Calculated properties

According to r2SCAN, MgGeN2 in R3m (+1.2% biaxial strain in the (0001) plane) has a calculated VBM–CBM gap of 0.44 eV. Experimentally, MgGeN2 (Pna21) has a band gap of 4.28 eV (film, optical transmittance).
According to LDA, ScPt₂ in Fd-3m has a bulk modulus K of 218 GPa.
According to PBEsol, CsCl-type MgY (+2.4% axial strain in the [110] direction) has a D(E) averaged from about 0.2 eV below to about 0.2 eV above EF of 1.240 states/eV per atom, a mean magnitude of the group velocity on the Fermi surface of 2.859 10⁵ m/s, a ħω_p (directional average) of 3.764 eV, a ρ × λ (directional average) of 11.65 10⁻¹⁶ Ω m², a total energy per atom referenced to zero strain of 2.885 meV per atom and a uniaxial stress σ (positive in tension) of 1.425 GPa.
At the PBEsol level, Hf₂Si in I4/mcm (same cell size and shape as Hf₂Ga) shows a mean NN distance of 2.751 Å and a mean distance between the silicon site and the 10 closest atoms of 2.777 Å.